DFT results

DFT-PBEsol gives Ba2Fe2OS2F2 (space group I4/mmm) (uniaxial strain ε = -1.2% along [001]) an average Poisson strain of 0.276 %. WC gives Pd5Pb3 (space group Pbam) (remark: doubtful: it includes the strain energy of another functional's geometry) a ΔHf of -0.2 eV/atom. DFT-PBE gives SnZrMoSe6 (space group P3m1) an average DOS within approximately ±0.2 eV of the Fermi level of 0.263 states/eV per atom. rVV10 predicts that Ga4TeSeS2 (space group P3m1) has a Voigt–Reuss–Hill shear modulus of 17.65 GPa, a Young's modulus E in the Hill approximation of 44.62 GPa, a stiffness matrix element C11 of 85.43 GPa, a stiffness matrix element C12 of 23.82 GPa and a stiffness matrix element C13 of 13.37 GPa. PET-OMat-S (machine-learned potential) predicts that MgHfAs2 (space group I-42d) has a bulk modulus of 54 GPa. EAM (force field) predicts that CoPd2Ni3 (space group C2) has a mean atomic volume of 13 A^3/atom. DFT-PBEsol gives a nanosheet of SnGeSb4S8 (remark: doubtful) an ionisation energy of 6.2 eV. PBE+D3(BJ) gives tungsten sulfoselenide (space group Cm) (-1% biaxial strain parallel to (001)) a lattice parameter along the a axis of 5.518 angstrom, a b lattice parameter of 9.550 angstrom, a c-axis length of 6.536 angstrom, a ρ_calc of 8.853 g/cm^3, a ⟨dNN⟩ of 2.442 angstrom and a shortest S nearest-neighbour distance of 2.394 angstrom. rVV10 gives vanadium(III) oxychloride (space group Pmmn) (+2.25% biaxial strain parallel to (001)) (remark: without LO-TO splitting) a highest phonon wavenumber at q = 0 (without LO–TO splitting) of 550 1/cm. PBE+D3(BJ) gives Ge4S5Se3 (space group Pm) a ρ_calc of 4.647 g/cm^3, a ⟨dNN⟩ of 2.450 angstrom, a lattice parameter along the a axis of 6.029 angstrom, a b lattice parameter of 3.488 angstrom, a c-axis length of 11.69 angstrom and an angle β between the conventional lattice vectors a and c of 90.50 degrees. DFT (r2SCAN) predicts that Ta2Nb2CN3 (space group I4/mmm) (+3% biaxial strain in the (001) plane) has a mean atomic volume of 11 A^3/atom. DFT-PBE predicts that Mg2Zn3Se2Te3 (space group R3m) has a hole conductivity effective mass (directional harmonic mean) of 0.278 m0, a Voigt–Reuss–Hill shear modulus of 19.06 GPa, a Young's modulus E in the Hill approximation of 49.80 GPa, a stiffness matrix element C11 of 72.29 GPa and a stiffness matrix element C12 of 29.62 GPa. DFT-PBE gives Ba2ZrTiO6 (space group P4/mmm) (strained +1.5% in shear between [001] and [110]) a hole conductivity effective mass (directional harmonic mean) of 1.276 m0, an E_strain of 0.997 meV per atom and a shear stress τ of 1.491 GPa. DFT-PBE predicts that FeCo9 (space group P-6m2) (at 6 GPa) has a lattice parameter along the a axis of 2.467 angstrom, a c-axis length of 20.11 angstrom, a ρ_calc of 9.188 g/cm^3, a ⟨dNN⟩ of 2.449 angstrom, a shortest Co nearest-neighbour distance of 2.445 angstrom and a longest Co–neighbour distance in the first coordination sphere of 2.520 angstrom. DFT-PBEsol gives SrCaTiMnO6 (space group Pmmm) (+1.5% biaxial strain parallel to (001)) a largest atomic spin magnetic moment of 2.311 Bohr magnetons, an E_strain of 5.535 meV per atom and an avg. in-plane stress (+ = tension) of 5.304 GPa. DFT (r2SCAN) predicts that alpha-manganese sulfate (spins antiparallel between neighbouring (001) planes) has a mean atomic volume of 12 A^3/atom. In the lab, MnSO4 (Cmcm) shows a volume of 12.09 Å³/atom (diffraction). MEAM (force field) gives Co2Cu (space group P-3m1) (+1% biaxial strain parallel to (0001)) an E_strain of 2.192 meV per atom and an avg. in-plane stress (+ = tension) of 2.991 GPa. DFT (r2SCAN) predicts that LaCrTeO6 (space group P-31c) ([11-20] axis strained by +2.25%, remaining dimensions unchanged) has a largest atomic spin magnetic moment of 2.838 Bohr magnetons, an E_strain of 5.076 meV per atom and an axial stress under uniaxial loading (tensile positive) of 5.750 GPa. GFN1-xTB (tight binding) gives Ag5Cl4Br (space group C2/m) an electron effective mass m* of 0.61 m0. DFT (LDA) predicts that NbWO4 (space group Cmmm) (-2.4% biaxial strain in (100), no Poisson relaxation) has a ⟨dNN⟩ of 1.944 angstrom, a shortest W nearest-neighbour distance of 1.937 angstrom and a longest W–neighbour distance in the first coordination sphere of 1.987 angstrom. DFT-PBEsol gives KBiHf2O6 (space group Amm2) (10 GPa) a longest Hf–neighbour distance in the first coordination sphere of 2.083 angstrom and a volume strain εV of -5.694 %. rev-vdW-DF2 gives Mn2AsCl (space group P4mm) (strained +4.5% in shear between [110] and [001]) an average DOS within approximately ±0.4 eV of the Fermi level of 0.371 states/eV per atom, a largest atomic spin magnetic moment of 3.451 Bohr magnetons, an E_strain of 1.814 meV per atom and a shear stress τ of 0.647 GPa. DFT (r2SCAN) gives KLaZr2O6 (space group P4/mmm) a stiffness matrix element C33 of 346.7 GPa, a stiffness matrix element C44 of 72.40 GPa, a VRH Poisson's ratio of 0.275, a polycrystalline P-wave velocity of 7.323 km s⁻¹, a polycrystalline shear wave velocity of 4.077 km s⁻¹ and a Debye temperature from elastic constants of 559.4 K. DFT (r2SCAN) predicts that HfGeSi2O8 (space group P3m1) (1.5 GPa) has a calculated smallest valence-to-conduction band gap at the same k-point of 4.855 eV. DFT-PBEsol gives NbSn2 (space group Fddd) (uniaxial strain ε = +2.4% along [001]) an average DOS within approximately ±0.4 eV of the Fermi level of 0.538 states/eV per atom, an E_strain of 6.254 meV per atom and an axial stress under uniaxial loading (tensile positive) of 3.694 GPa. TPSS predicts that TaNbP2 (space group P-6m2) (+2.25% biaxial strain parallel to (0001)) has an avg. Fermi velocity vF of 3.764 10⁵ m/s. PET-OMat-S (machine-learned potential) gives WMoC2 (space group P63/mmc) (+1.5% biaxial strain parallel to (0001)) a mean atomic volume of 11 A^3/atom. DFT (LDA) gives CuInAsCl (space group I212121) (+2% biaxial strain parallel to (100)) a calculated band-gap energy of 0.0 eV. DFT (r2SCAN) predicts that Ga6P3As2Sb (space group Cm) has a hole conductivity effective mass (directional harmonic mean) of 0.169 m0. GW (G₀W₀@PBE) gives GaAlO3 (space group R32) (at 5 GPa) a calculated smallest valence-to-conduction band gap at the same k-point of 6.345 eV. As measured, GaAlO3 (alloy, R-3c) has a band gap of 6.45 eV (film, XPS energy-loss onset). MACE-MPA-0 (machine-learned potential) gives SnGe2SiO8 (space group Imm2) a maximum phonon frequency at Γ (simulation cell) of 824.1 1/cm and a configurational energy (Cmmm ordering taken as zero) of 7.682 meV per atom. DFT-PBEsol predicts that ZrMoGeSi3 (space group Amm2) (uniaxial strain ε = -2.25% along [100]) has a longest Mo–neighbour distance in the first coordination sphere of 2.763 angstrom and an average Poisson strain of 0.433 %.